DFT results

DFT-r2SCAN predicts that a (001)-oriented surface of Si (space group Ia-3, cubic) (13.3 Å thick hydrogen-passivated film) has an electron affinity χ of 4.10 eV.
PBE+D3(BJ) gives a nanosheet of ordered InSe0.5S0.5 (space group Cm, monoclinic) (2 monolayers) (remark: doubtful) an electron affinity χ of 4.70 eV.
HSE06@PBE predicts that a (010)-oriented surface of ordered Ga0.8Al0.2P0.2As0.8 (space group Cm, monoclinic) (slab thickness = 6.0 Å) has an electron affinity χ of 4.68 eV.
DFT (LDA) gives a nanosheet of α-GeSe (space group Pnma, orthorhombic) (2 monolayers) an electron affinity χ of 3.78 eV. When GeSe (Pnma) is measured, the electron affinity is 4.27 eV (ionisation energy less the band gap).
HSE06@PBE gives a (11-20)-oriented surface of ZnK4P2 (space group R-3m, rhombohedral) (slab thickness = 13.9 Å) an electron affinity χ of 2.10 eV.
DFT (LDA) gives a (10-10)-oriented surface of wurtzite ZnS (slab thickness = 6.6 Å) an electron affinity χ of 3.98 eV. Experimentally, ZnS (phase not stated) has an electron affinity of 3.8 eV.
HSE03 gives Cl-site S (next to 2 Ti) in a sheet of TiZnO2Cl2 (1 out of 8) (remark: doubtful) an electron affinity χ of 6.33 eV.
DFT-r2SCAN gives a (010)-oriented surface of ordered GaP0.25As0.5Sb0.25 (space group Cm, monoclinic) (slab thickness = 8.2 Å) an electron affinity χ of 3.92 eV.
PBE+D3(BJ) gives a sheet of In2GaSe3 (space group P1) (2 layers) an electron affinity χ of 4.41 eV.
DFT-PBE predicts that the (110) surface of zinc-blende AlP (space group F-43m) (7.8 Å film) has an electron affinity χ of 4.35 eV.
HSE06@PBE predicts that a nanosheet of Sn2AsBr (space group Pmn21, orthorhombic) (2 monolayers) has an electron affinity χ of 4.57 eV.
DFT-r2SCAN gives a (110)-oriented surface of TiInF4 (space group P-43m, cubic) (slab thickness = 7.2 Å) an electron affinity χ of 2.92 eV.
DFT-PBE gives a (11-20)-oriented surface of ordered ZnS0.5Te0.5 (space group P3m1, trigonal) (slab thickness = 8.1 Å) an electron affinity χ of 3.42 eV.
r2SCAN+rVV10 gives a (010)-oriented surface of SnPb4S3Te2 (space group I4mm, tetragonal) (slab thickness = 12.5 Å) an electron affinity χ of 3.36 eV.
DFT-PBE gives a (10-10)-oriented surface of ZnPbSSe (space group P63mc, hexagonal) (slab thickness = 6.8 Å) an electron affinity χ of 3.37 eV.
PBEsol+U predicts that a (100)-oriented surface of VAlO4 (space group I-4m2, tetragonal) (slab thickness = 3.7 Å) has an electron affinity χ of 4.82 eV.